Computed values

Compound; Symmetry; Case; Method; Remark; Result; measured
Ga3Al2N4As; Cm; -; r²SCAN; -; V/N 12.7 Å^3/atom; -
HgZnCdSe3; Cc; +1% uniaxial strain along [010]; r²SCAN; -; "E_strain 0.434 meV per atom; applied uniaxial stress (σ > 0 for tension) 0.520 GPa"; -
hexagonal Mn3Ge; P63/mmc; -1.5% uniaxial strain along [0001]; HSE06; without LO-TO splitting; highest optical phonon frequency at Γ 245 cm-1; -
NbW2Mo; No. 225; -; PBEsol; doubtful: two programs disagree under PBEsol; electron-phonon coupling constant λ 0.295; -
BeHgS2; No. 115; uniaxial strain ε = -0.75% along [001]; r²SCAN; -; "E_strain 0.241 meV per atom; applied uniaxial stress (σ > 0 for tension) -0.509 GPa"; -
monteponite (cadmium(II) oxide); -; under biaxial strain of +1.2% in the (001) plane; PET-OMat-S (machine-learned potential); -; "E_strain 1.820 meV per atom; average of the two in-plane principal stresses (tension taken as positive) 1.765 GPa"; -
Nb2WSi6; No. 21; lattice fixed to that of V2WSi6; PBEsol; -; density of states within about 0.2 eV of the Fermi energy 0.325 states/eV per atom; -
NiAs-type MgSe; P63/mmc; -1.5% biaxial strain in the (0001) plane; r²SCAN; -; "E_strain 4.797 meV per atom; average of the two in-plane principal stresses (tension taken as positive) -2.528 GPa"; -
NaLiSrSiO4; No. 82; under biaxial strain of -2% in the (001) plane; B1WC; -; computed minimum direct energy gap 6.564 eV; -
ordered Sc0.5Ga0.5N; No. 129; -; HSE06; -; computed bandgap 1.49 eV; -
Ga2Al3As4P; No. 160; -; r²SCAN; -; V/N 22.3 Å^3/atom; -
Sn13C; I-4m2; -; r²SCAN; -; V/N 32.2 Å^3/atom; -
K2MgCdAs2; P-4m2; -; mBJ; -; m_e* 0.22 m_0; -
TaPt8; I4/mmm; -; SevenNet-0 (machine-learned potential); -; bulk modulus 235 GPa; -
SrPbHgO2ICl; Cm; -; r²SCAN; -; computed minimum direct energy gap 3.129 eV; -
CsAlO2 (cesium aluminate); No. 122; lattice fixed to that of RbAlO2; HSE06; -; computed bandgap 6.79 eV; -
K2AgOBr; P4/mmm; -; GAM; -; low-frequency dielectric constant 8.7; -
ZnCd2C3N6; No. 12; under biaxial strain of +2% in the (010) plane; r²SCAN; -; low-frequency dielectric constant 17.5; -
ordered Ge0.75Si0.25; No. 160; -; PBEsol; -; "C33 161.0 GPa; C44 47.67 GPa; ν_H 0.212; theoretical Vickers hardness (H_v, empirical model) 8.016 GPa; polycrystalline P-wave velocity 5.593 km s⁻¹; transverse sound velocity v_t of the polycrystalline aggregate 3.382 km s⁻¹"; -
Sr4Se2BrCl3; No. 8; -; HSE06; -; computed minimum direct energy gap 4.483 eV; -
fluorite-type PtIn2; -; -; PET-OMat-S (machine-learned potential); -; V/N 22.5 Å^3/atom; volume = 21.37 Å³/atom (diffraction)
coloradoite (mercuric telluride); -; P = 8 GPa; HISS; -; computed minimum direct energy gap 0.665 eV; HgTe (F-43m) at ambient pressure: band gap = 0.0 eV (300 K)
N; Cmcm; +3% uniaxial strain along [010], other dimensions held; HSE06+D3; -; "mean nearest-neighbour (NN) spacing 1.102 angstrom; min. N–1NN distance 1.102 angstrom; maximum distance from N to its first-shell neighbors 1.102 angstrom"; -
La2InSn3Al4; No. 38; -; PBEsol; without LO-TO splitting; highest optical phonon frequency at Γ 268 cm-1; -